crystal  space group  system  functional  remark  result  experiment
Ru3CoNiAl5  P4mm, #99  (110) slab, 4.2 Å thin film  GGA-PBEsol  -  E_surf 2.48 J/m²  -
FeNi5  P4/mmm, #123  (110) slab, 6.9 Å thin film  r²SCAN  -  average nearest-neighbor distance 2.413 Å; vertical distance between the film's topmost and bottommost nuclei 5.501 Å; shortest interatomic distance 2.395 Å  -
In3GaTe2Se2  P3m1, #156  -  r2SCAN+D3(BJ)  -  unit-cell parameter a 4.110 Å; unit cell dimension c 34.15 Å  -
Ti9TaPd17  I4mm, #107  -  r2SCAN+SOC  -  mean density of states in a window of roughly ±0.4 eV centred on E_F 0.666 states/eV per atom  -
Y2ZrCo2  Immm, #71  (100) slab, 3.8 Å thin film  HSE  -  computed bandgap 0.00 eV  -
wurtzite BP  P6_3mc, #186  cobalt replacing boron, 1 of 24 replaced  HSE  -  computed maximum gap around the Fermi energy 1.141 eV; computed energy separation between the highest filled and lowest empty states 1.141 eV  undoped BP (F-43m): band gap = 2.0 eV (300 K)
ordered Ge0.5Si0.5O2  P2_1/c, #14  (001) slab, 7.0 Å thin film  r²SCAN  -  VBM depth below vacuum 7.47 eV  -
W6Ag  R-3  (10-10) surface, 3.4 Å film  HSE  doubtful: it includes the strain energy of another functional's geometry  E_surf 2.82 J/m²  -
KNaLiLaI6  R3, #146  -  MACE-MPA-0 (machine-learned potential)  -  elastic Debye temperature θ_D 109.0 K  -
Nb8Mn  I4/mmm, #139  (100) slab, 19.3 Å thin film  HSE  doubtful: it includes the strain energy of another functional's geometry  E_surf 2.45 J/m²  -
Cs5AuP2  R-3m, #166  -  r²SCAN  -  harmonic mean of the directional hole effective masses 0.756 m0; Voigt–Reuss–Hill shear modulus 6.61 GPa; Hill-averaged Young's modulus 17.74 GPa; elastic constant C11 31.39 GPa; elastic constant C12 16.51 GPa; elastic constant C13 6.99 GPa  -
RbHg2InTe4  I222, #23  (010) slab, 4.4 Å thin film  r²SCAN  -  VBM depth below vacuum 5.56 eV  -
NbPt6In  P4/mmm  Ti substituting for Nb, 1 in 4  HSE  -  energy of substitution -0.89 eV  -
Ta2MoCo  P4/mmm, #123  -  EAM (force field)  without LO-TO splitting  highest-frequency Γ mode without LO–TO splitting 211 cm^-1  -
FeIn2S4  I-42m, #121  (101) slab, 9.9 Å thin film  HSE  -  VBM depth below vacuum 6.23 eV  -
Y2CuGeBi  P6_3/mmc, #194  -  r²SCAN  -  unit-cell parameter a 4.267 Å; unit cell dimension c 15.10 Å  -
Ba3HfFe2O9  P-3m1, #164  neutral barium-site vacancy (site 2 of 2), supercell of 30 atoms  PBEsol+DMFT  -  highest long-lived on-site d-electron moment in the paramagnetic (PM) phase 3.775 μ_B; largest instantaneous d-shell magnetic moment 3.909 μ_B  -
Ta3Rh  Pm-3n, #223  -  OFR2  -  mean density of states in a window of roughly ±0.4 eV centred on E_F 0.646 states/eV per atom  -
Mg3Y3Cu2Zn  P31m  -  vdW-DF3-opt1  -  mean density of states in a window of roughly ±0.4 eV centred on E_F 0.787 states/eV per atom  -
MgPbF6  R-3, #148  bismuth replacing lead, 1 of 4 replaced  AM05  -  total magnetic moment per cell 0.999 μ_B; largest local spin magnetic moment μ_spin 0.214 μ_B  -
ordered In0.6Ga0.4P  Imm2, #44  (010) slab, 10.1 Å thin film  PET-MAD-S 1.6 (machine-learned potential)  -  E_surf 0.77 J/m²  -
Ga8Te4Se3S  P1, #1  lead replacing gallium (site 3 of 8), 1 of 16 replaced  rVV10  doubtful: the moment doesn't fit the electron count, so bands are partly filled on this k-mesh  total magnetic moment per cell 0.556 μ_B; largest local spin magnetic moment μ_spin 0.079 μ_B  -
YSc2InN4  Pmmm  neutral Ar interstitial, 32-atom cell, from the pure elements  r²SCAN  -  ΔE_f 9.77 eV  -
Cd2ZnS2Se  P3m1, #156  neutral selenium-site vacancy, supercell of 24 atoms  HSE06@PBE  -  computed maximum gap around the Fermi energy 1.901 eV; computed energy separation between the highest filled and lowest empty states 1.901 eV  -